{"formula": "Co3Pt", "sg": "C2/m, #12", "xc": "DFT-r2SCAN", "net magnetic moment μ [Bohr magnetons per atom]": 1.5}
{"formula": "MgPd8Te2", "sg": "P-1, #2", "xc": "DFT-r2SCAN", "formation energy [eV/atom]": -0.3}
{"formula": "Br18CsErNb6", "sg": "P-31c, #163", "xc": "r2SCAN+rVV10 shifted to the HSE06 gap", "remark": "4f levels left out", "calculated absorption onset relative to the band gap [eV]": 0.00, "E_onset (direct absorption, α = 10/μm) [eV]": 1.41, "direct absorption coefficient at 589 nm [per μm]": 0.00, "ideal solar conversion efficiency of a 0.5 micron thick PV cell without phonon-assisted absorption [%]": 24.8}
{"formula": "MnPd4V", "sg": "Pmmm, #47", "xc": "DFT-r2SCAN", "plasma frequency ωp [eV]": 3.01, "rms band velocity at the Fermi level [×10⁵ m/s]": 2.90, "interconnect figure of merit ρλ [×10⁻¹⁶ Ω m²]": 17.6, "minimum plasma energy ħω_p [eV]": 2.16, "ωp,max [eV]": 3.51, "ρ × λ (best axis) [×10⁻¹⁶ Ω m²]": 12.3}
{"formula": "F6InKRb2", "sg": "Fm-3m, #225", "xc": "DFT-r2SCAN", "volume per atom [Å3/atom]": 19, "lab value": "volume = 18.78 Å³/atom (298 K, diffraction)"}
{"formula": "CuNbPt2", "sg": "Pmmn, #59", "xc": "DFT-r2SCAN", "density of states at the Fermi level with spin-orbit coupling [per eV per atom]": 0.40, "cohesive energy including spin-orbit coupling [eV/atom]": 5.73}
{"formula": "C2I7Y6", "sg": "C2/m, #12", "xc": "r2SCAN+rVV10", "formation energy [eV/atom]": -1.3}
{"formula": "C16H13BrN2O4S", "sg": "P-1, #2", "xc": "r2SCAN+rVV10", "carbon 2p occupation number per atom": 2.6, "centroid of the occupied C 2p PDOS (E_VBM = 0) [eV]": -5.55, "hydrogen 1s occupation number per atom": 0.6, "centroid of the occupied H 1s PDOS (E_VBM = 0) [eV]": -6.02, "oxygen 2p occupation number per atom": 4.5, "centroid of the occupied O 2p PDOS (E_VBM = 0) [eV]": -4.57}
{"formula": "K3Tl2AgCl6", "sg": "C2/m", "xc": "r2SCAN+rVV10 shifted to the HSE06 gap", "refractive index in the long-wavelength limit": 1.80, "electronic contribution to the dielectric constant": 3.23, "real part of the complex refractive index at 589 nm": 1.84, "Δn (long-wavelength limit)": 0.018, "refractive-index anisotropy at 589 nm": 0.020, "Abbe's number": 29}
{"formula": "As2CaTi", "sg": "R3m, #160", "xc": "DFT-r2SCAN", "volume per atom [Å3/atom]": 21}
{"formula": "NbSb4Ta", "sg": "Cm, #8", "xc": "DFT-r2SCAN", "mean Bader atomic volume of tantalum [Å³]": 16.4, "mean Bader atomic volume of niobium [Å³]": 15.9, "mean Bader atomic volume of antimony [Å³]": 26.2}
{"formula": "CsInP2Rb2", "sg": "Ibam, #72", "xc": "r2SCAN+rVV10 shifted to the HSE06 gap", "refractive index in the long-wavelength limit": 2.52, "electronic contribution to the dielectric constant": 6.37, "real part of the complex refractive index at 589 nm": 2.90, "Δn (long-wavelength limit)": 0.133, "refractive-index anisotropy at 589 nm": 0.195, "E_onset (direct absorption, α = 1/μm) [eV]": 1.48}